{"formula": "Mg1 Pd2 Pt2", "sg": "Immm, #71", "xc": "rev-vdW-DF2", "remark": "doubtful: it includes the strain energy of another functional's geometry", "formation energy [eV per atom]": -0.32}
{"formula": "clinocervantite (antimony(III,V) oxide)", "xc": "PBEsol", "volume [Å³ per atom]": 12.8, "expt.": "volume 12.66 Å³/atom (diffraction)"}